DFT results

Sr2RuH6 in Fm-3m, +3% biaxial strain in the (001) plane by mBEEF → volume 13.1 A^3/atom [experiment: unstrained Sr2RuH6 (Fm-3m): volume = 12.19 Å³/atom (diffraction)]
GaAl6N3As4 in C2/m by PET-OMat-S (machine-learned potential) → volume 15.9 A^3/atom